crystal  space group  case  method  remark  result  observed
H2CoO2  P-3m1  sheet, 1 layer  LDA  -  density of states within about 0.2 eV of the Fermi energy 0.843 states/eV per atom; electron spin polarization in an energy window around E_F -99.69 %; largest atomic spin magnetic moment 2.520 Bohr magnetons  -
La2PdCuO6  -  (11-20) film, about 8 Å thick  PBEsol+DMFT  -  maximum PM-phase persistent d-shell moment 0.813 Bohr magnetons; largest equal-time local magnetic moment of any d shell 1.143 Bohr magnetons  -
AuNaSe2  P2_1/c, #14  -  HISS  -  computed VBM–CBM gap 1.9 eV  -
germanium  I4/mmm, #139  -  PET-MAD-S 1.6 (machine-learned potential)  -  atomic volume 24 A^3/atom  Ge (Fd-3m): volume 22.64 Å³/atom (298 K, diffraction)
Rb2Se5  C2/m  (010) surface, 17.0 Å film  WC  -  E_vac − E_VBM 4.3 eV  -
KLiSO4  P63  neutral Li vacancy, 42-atom cell  LDA  -  M_tot per cell 1 Bohr magnetons; largest atomic spin magnetic moment 0.080 Bohr magnetons  -
ordered InP0.375As0.625  Cm, #8  In-site Hg (Hg_In) (site 6 of 6), 1/16 substitution  LDA  doubtful: it includes the strain energy of another functional's geometry  substitution energy 1.1 eV  -
monoclinic arsenic telluride  -  As-site Ga (Ga_As) (6-fold site), 1/12 substitution  rev-vdW-DF2  -  substitution energy -0.3 eV  -